Computed values

crystal; space group; system; method; remark; computed VBM–CBM gap [eV]; expt.
orthorhombic lanthanum gallate; -; -; HSE06; -; 5.45; band gap 4.4 eV
LiBa4Ta3O12; P63mc; -; B3LYP; -; 5.03; -
Sr2Bi2O5; Pnma; on the r2SCAN structure; HSE06 with spin-orbit coupling; -; 3.16; -
PtAs2; Pa-3; on the r2SCAN structure; HSE06; -; 0.62; band gap 0.8 eV (polycrystal, thermal gap, approximate, sintered sample, from 700-1000 K data, resistivity vs temperature)
zinc-blende GaN; F-43m; -; r²SCAN0; -; 4.12; band gap 3.23 eV (β, 300 K, direct)
TlSe-type thallium indium ditelluride; -; -; r²SCAN+D3; -; 0.79; band gap 0.86 eV (indirect)
Ga₂Na₂GeS₆; Fdd2, no. 43; single point on the r2SCAN geometry; HSE06 with spin-orbit coupling; -; 3.86; band gap 3.1 eV
InSmBa₂Te₅; Cmc2₁, no. 36; -; r²SCANh; 4f levels left out; 1.54; -